DFT results

formula; symmetry; functional; result; experiment
ScMgNi2; Fm-3m; DFT-r2SCAN; calculated band gap 0.00 eV; -
IrNiTiZn; F-43m, #216; DFT-r2SCAN; "average Bader charge of Ti 1.53 e; average Bader charge of Ni -0.32 e; average Bader charge of Ir -1.51 e; average Bader charge of Zn 0.31 e"; -
LaNiAs; I41md; DFT-r2SCAN; "La 5d orbital occupancy per atom 2.1; La 4f orbital occupancy per atom 0.2; DOS-weighted average of E − EF over occupied La 4f states -1.80 eV; Ni 3d orbital occupancy per atom 8.9; DOS-weighted average of E − EF over occupied Ni 3d states -1.73 eV; As 4s orbital occupancy per atom 1.5"; -
Mo₂RuTi₂; I4/mmm, #139; DFT-r2SCAN; bulk modulus 216 GPa; -
C₂La₉Sn₃; P-3m1, #164; DFT-r2SCAN; "average Bader charge of La 1.09 e; average Bader charge of Sn -1.97 e; average Bader charge of C -1.95 e"; -
C₆H₄CuN₄O₂; P2₁/c, #14; r²SCAN+rVV10; effective mass mn* for electrons 10° away from the a axis 27 m₀; -
HoCu4Ag; F-43m; DFT-r2SCAN; "ε2^inter(3 eV) 9.1; ε2^inter(5 eV) 5.5"; -
ZrNiIr; P63/mmc; DFT-r2SCAN; bulk modulus 221 GPa; -
Pd₂Sr; P6₃/mmc, #194; DFT-r2SCAN; volume 20.3 Å3/atom; Pd2Sr (Fd-3m): volume 19.97 Å³/atom (diffraction)
CaPu3Br8; R-3m; r²SCAN+rVV10; calculated band gap 0.00 eV; -
LiPaF6; R-3; r²SCAN shifted to the HSE06 gap; "static refractive index n(0) 1.52; electronic part of the relative permittivity (εel) 2.31; n at 589 nm 1.53; optical birefringence (λ → ∞) 0.001; optical birefringence at 589 nm 0.001; νd 67"; -
As₂Te₆Ti; C2/m, #12; r²SCAN+rVV10; "position of the reflectivity dip 610 nm; reflectance R(λ_dip) 46 %"; -